- TiIrSi2 in Pmc21, (010) surface, 4.6 Å film: optB88-vdW (remark: doubtful: it includes the strain energy of another functional's geometry) E_surf 1.51 J/m2
- WMoS₄ (tungsten molybdenum sulfide) in Pmma, two-dimensional (2D) nanosheet, 2-layer stack: PBE calculated lowest direct bandgap 1.643 eV; vs expt.: bulk WMoS4 (alloy, P63/mmc): smallest direct gap = 1.92 eV (80 K, reflectance)
- Hf₂Ge (hafnium germanide) in I4/mcm, neutral V_Hf, supercell of 24 atoms, under hafnium-rich conditions: PBEsol formation enthalpy 4.23 eV
- Ga₇As₂P₂Sb₃ in P1: PET-OMAD-S (machine-learned potential) incompressibility 60 GPa
- CdZn5Te2SSe3 in Cm: PET-OMAD-S (machine-learned potential) enthalpy of formation -0.56 eV per atom
- Ca2Si in Fm-3m, (111) surface, 12.4 Å film: r2SCAN electron affinity (EA) 1.97 eV
- W2SeTe3 in P3m1, Bi substituting for Te (site 3 of 3), 1 in 12: rev-vdW-DF2 a-axis lattice constant 3.469 Å, c lattice constant 13.92 Å, average distance from the impurity site to the 3 nearest atoms 2.875 Å, atomic volume change ΔΩ/Ω0 0.110 %
- In₂ScGaAl₄N₈ in Cm: PBE cell volume per atom 12.6 Å³/atom
- NdO (neodymium monoxide) in Fm3̄m, (001) facet, 5.0 Å thick film: PBE ⟨dNN⟩ 2.421 Å, slab thickness between the outermost nuclei 2.466 Å, minimum nearest-neighbour distance 2.421 Å
- LiGaS₂ (lithium thiogallate) in Pna2₁, (110) facet, 10.1 Å thick film: PBEsol ionization potential 5.24 eV
- NbMo3S8 in Pmm2: GFN1-xTB (tight binding) average DOS within approximately ±0.4 eV of the Fermi level 0.310 states/eV per atom
- alpha-MoSi2 in I4/mmm: LDA average DOS within approximately ±0.2 eV of the Fermi level 0.083 states/eV per atom